Computed values

formula	space group	theory	remark	result	observed
Cd3In2Cl8	C2/m	r2SCAN+rVV10	-	gap slope with pressure -110 meV/GPa; computed gap slope with log volume 2.32 eV; computed least direct gap slope with log volume 2.48 eV; hydrostatic bulk modulus 21.1 GPa	-
FeOCl-type zirconium nitride bromide	-	r2SCAN+rVV10	-	gap slope with pressure -0.8 meV/GPa; computed gap slope with log volume 0.02 eV; computed least direct gap slope with log volume 0.02 eV; hydrostatic bulk modulus 28.7 GPa	-
ZnB2O4	C2/c	r2SCAN	-	gap slope with pressure 57.4 meV/GPa; computed gap slope with log volume -5.99 eV; hydrostatic bulk modulus 104 GPa	-
CaSn2Se3	P-3m1	r2SCAN+rVV10	-	gap slope with pressure -45.3 meV/GPa; computed gap slope with log volume 2.48 eV; computed least direct gap slope with log volume 2.48 eV; hydrostatic bulk modulus 54.8 GPa	-
Cu4SiP8	I4_1/a	r2SCAN	-	gap slope with pressure 16.1 meV/GPa; computed gap slope with log volume -1.54 eV; computed least direct gap slope with log volume 0.55 eV; hydrostatic bulk modulus 95.7 GPa	-
orthorhombic lithium orthothiostannate	-	r2SCAN	-	gap slope with pressure 0.9 meV/GPa; computed gap slope with log volume -0.03 eV; computed least direct gap slope with log volume -0.03 eV; hydrostatic bulk modulus 33.3 GPa	-
Cs2PtH6	Fm-3m	r2SCAN	-	gap slope with pressure -65.1 meV/GPa; computed gap slope with log volume 0.91 eV; computed least direct gap slope with log volume 0.91 eV; hydrostatic bulk modulus 14.0 GPa	-
scheelite-type PbWO4	I41/a	r2SCAN	-	gap slope with pressure -64.2 meV/GPa; computed gap slope with log volume 4.87 eV; computed least direct gap slope with log volume 4.21 eV; hydrostatic bulk modulus 75.9 GPa	pressure slope of the gap = -62 meV/GPa (at room temperature, by optical absorption, on a single crystal), bulk modulus = 66 GPa (powder, equation of state fitted to measured pressure-volume data)
C10H5FO3	P-1	r2SCAN+rVV10	-	gap slope with pressure -68.2 meV/GPa; computed gap slope with log volume 0.96 eV; computed least direct gap slope with log volume 0.80 eV; hydrostatic bulk modulus 14.2 GPa	-
Ba3SrMo4O16	P1	r2SCAN	-	gap slope with pressure -1.8 meV/GPa; computed gap slope with log volume 0.11 eV; hydrostatic bulk modulus 65.0 GPa	-
CsErP4O12	P2_1/c	r2SCAN	4f levels left out	gap slope with pressure 73.5 meV/GPa; computed gap slope with log volume -4.82 eV; computed least direct gap slope with log volume -4.87 eV; hydrostatic bulk modulus 65.5 GPa	-
Y(SeO3)F	P2_1/m	r2SCAN	-	gap slope with pressure -143 meV/GPa; computed gap slope with log volume 7.96 eV; computed least direct gap slope with log volume 6.46 eV; hydrostatic bulk modulus 55.7 GPa	-
Sr2DySbO6	P2_1/c	r2SCAN	4f levels left out	gap slope with pressure 66.2 meV/GPa; computed gap slope with log volume -9.77 eV; computed least direct gap slope with log volume -10.0 eV; hydrostatic bulk modulus 148 GPa	-
Ba2CuZnMn2F14	C2/c	r2SCAN+U	-	gap slope with pressure -26.1 meV/GPa; computed gap slope with log volume 1.61 eV; computed least direct gap slope with log volume 1.61 eV; log moment slope with log volume 0.04; hydrostatic bulk modulus 61.6 GPa	-
ordered Sr2.5Ca0.5Sb2	C2/m	r2SCAN+rVV10	-	gap slope with pressure -181 meV/GPa; computed gap slope with log volume 4.66 eV; computed least direct gap slope with log volume 0.49 eV; hydrostatic bulk modulus 25.8 GPa	-
TaMoS4	Pm	r2SCAN+rVV10	-	gap slope with pressure -33.0 meV/GPa; computed gap slope with log volume 1.33 eV; computed least direct gap slope with log volume 0.72 eV; log moment slope with log volume 2.04; hydrostatic bulk modulus 40.2 GPa	-
Ca2LaMoO6	P-1	r2SCAN+U	-	gap slope with pressure -7.1 meV/GPa; computed gap slope with log volume 0.85 eV; computed least direct gap slope with log volume 1.22 eV; log moment slope with log volume 0.32; hydrostatic bulk modulus 119 GPa	-
zircon-type holmium arsenate	-	r2SCAN	4f levels left out	gap slope with pressure 40.6 meV/GPa; computed gap slope with log volume -5.92 eV; computed least direct gap slope with log volume -5.92 eV; hydrostatic bulk modulus 146 GPa	-
K2CeMnO4	P2/m	r2SCAN+U	-	gap slope with pressure -18.9 meV/GPa; computed gap slope with log volume 1.57 eV; computed least direct gap slope with log volume 1.55 eV; log moment slope with log volume 0.03; hydrostatic bulk modulus 83.0 GPa	-
BaTb2Te4	Pnma	r2SCAN+rVV10	4f levels left out	gap slope with pressure -73.3 meV/GPa; computed gap slope with log volume 3.24 eV; computed least direct gap slope with log volume 3.24 eV; hydrostatic bulk modulus 44.2 GPa	-
LuY15O24	C2	r2SCAN	-	gap slope with pressure 22.2 meV/GPa; computed gap slope with log volume -3.33 eV; computed least direct gap slope with log volume -3.47 eV; hydrostatic bulk modulus 150 GPa	-
zinkosite (zinc sulfate)	-	r2SCAN	-	gap slope with pressure 61.1 meV/GPa; computed gap slope with log volume -4.71 eV; computed least direct gap slope with log volume -4.91 eV; hydrostatic bulk modulus 77.2 GPa	-
sodalite-type Sr4Al6O12Se	-	r2SCAN	-	gap slope with pressure 58.7 meV/GPa; computed gap slope with log volume -5.17 eV; computed least direct gap slope with log volume -5.18 eV; hydrostatic bulk modulus 88.1 GPa	-
Ga2SeS	P-3m1	r2SCAN+rVV10	-	gap slope with pressure -161 meV/GPa; computed gap slope with log volume 4.53 eV; computed least direct gap slope with log volume 0.74 eV; hydrostatic bulk modulus 28.2 GPa	-